Simulation summary

revM06 run on matlockite-type BaFBr (P4/nmm) finished: mean atomic volume = 25.7 Å³ per atom [experiment: volume 25.20 Å³/atom (diffraction)]
TM run on NaAgHgGeSSe3 (P1) (remark: doubtful) finished: harmonic mean of the directional hole effective masses = 1.084 m_e
HSE run on CsInW2O8 (P-3m1) finished: computed band gap E_g = 6.40 eV
r²SCAN run on Ba2TiSnS6 (Fm-3m) (remark: without LO-TO splitting) finished: top zone-centre optical mode = 415 cm⁻¹
HSE run on HfTiPd2W2 (Imm2) (remark: without LO-TO splitting) finished: top zone-centre optical mode = 296 cm⁻¹
GGA-PBEsol run on Ru4C2SSe (P-6m2) finished: DOS near E_F (about ±0.2 eV) = 0.717 states/eV per atom
HSE run on Ag2InGaF6 (C2/m), on the lattice of Ag2AuGaF6 finished: lowest zone-centre optic mode frequency (negative when imaginary) = -40.11 cm⁻¹
rev-vdW-DF2 run on Hg3SeTe2 (Pmm2) finished: enthalpy of formation = -0.17 eV atom⁻¹
HSE run on Al4InP4Sb (I-4) finished: enthalpy of formation = -0.55 eV atom⁻¹
N12 run on Zn8S6SeTe (R3m) finished: computed band gap E_g = 0.38 eV
GGA-PBEsol run on Sr3PbS4 (Pmmm) finished: enthalpy of formation = -1.80 eV atom⁻¹
RPA@PBEsol run on VFeCoZn (F-43m) (remark: doubtful: it includes the strain energy of another functional's geometry) finished: enthalpy of formation = -0.10 eV atom⁻¹
MACE-MPA-0 (machine-learned potential) run on TaCo5 (Cmmm) finished: mean atomic volume = 11.8 Å³ per atom
HSE run on MgCdGe2As4 (I-4), 3 GPa finished: computed lowest direct band-gap energy E_dir = 1.321 eV
GGA-PBEsol run on Pb5S3Se2 (R-3m) finished: enthalpy of formation = -0.55 eV atom⁻¹
GGA-PBEsol run on ScNiAs (F-43m), with the lattice vectors of ScPdAs (remark: without LO-TO splitting) finished: top zone-centre optical mode = 203 cm⁻¹